First-principles data

Calculations on Cu4NiCa5 (space group P2_1/m, #11) with PBE yield a maximum local spin moment of 0.010 μB.
With LDA, we obtain for cubic CsGeI3 (space group Pm-3m, #221) (remark: doubtful: differences from other cells or methods may come from unequal k-meshes, smearings or other settings) a calculated band gap of 0.56 eV. When CsGeI3 (R3m) is measured, the band gap is 1.6 eV.
Calculations on Co3Pd2Si10 (space group C2/m) with PBEsol yield an average distance from the Pd site to its 8 nearest neighbors of 2.465 angstrom.
Calculations on AlB3N4 (space group Pmm2) (at 0.5 GPa) with rev-vdW-DF2 yield a maximum first-shell N–neighbour separation r_max of 1.585 angstrom and a ΔV/V of -1.503 %.
With PBEsol, we obtain for ZrIr (space group Pm-3m, #221) a D(E) averaged from about 0.2 eV below to about 0.2 eV above EF of 0.893 states/eV per atom and a mean carrier speed at the Fermi energy of 6.075 10⁵ m/s.
Calculations on 15R-ZnS (space group R3m, #160) (strained +1.12% in shear between [1-100] and [0001]) with PBEsol yield a hole effective mass (harmonic mean over directions) of 0.389 m_0, an E_strain of 0.225 meV/atom and a shear stress σs of 0.332 GPa. In the lab, unstrained ZnS (phase not stated) shows a hole mass of 0.57 m_e (average weighted mass).
With GFN1-xTB (tight binding), we obtain for Ge5Si3 (space group P3m1, #156) an average volume per atom of 23.5 A^3/atom.
With GW (G₀W₀@PBE), we obtain for TiZrCa2O6 (space group Fm-3m, #225) a calculated band gap of 4.01 eV.
Calculations on Ga2InAs2Sb (space group Imm2, #44) (ε_biax = -2% in the (001) plane) with PBEsol yield an E_strain of 6.029 meV/atom and an average in-plane normal stress (+ tensile, − compressive) of -1.882 GPa.
Calculations on an ultrathin sheet of WTaS4 (fixed TaWSe4 cell) with PBE yield an average nearest-neighbour interatomic distance of 2.464 angstrom, a z_max − z_min of the atomic positions of 3.056 angstrom and an average distance from the S site to its 3 nearest neighbors of 2.481 angstrom.
With PET-OMAD-S (machine-learned potential), we obtain for AuInSn2 (space group P4mm) (remark: without LO-TO splitting) a highest-frequency Γ mode without LO–TO splitting of 112 cm^-1.
With PET-OMat-S (machine-learned potential), we obtain for wurtzite AlN (space group P63mc) (-2% uniaxial strain along [0001]) an E_strain of 4.337 meV/atom and a longitudinal stress in uniaxial tension (+) or compression (−) of -6.207 GPa.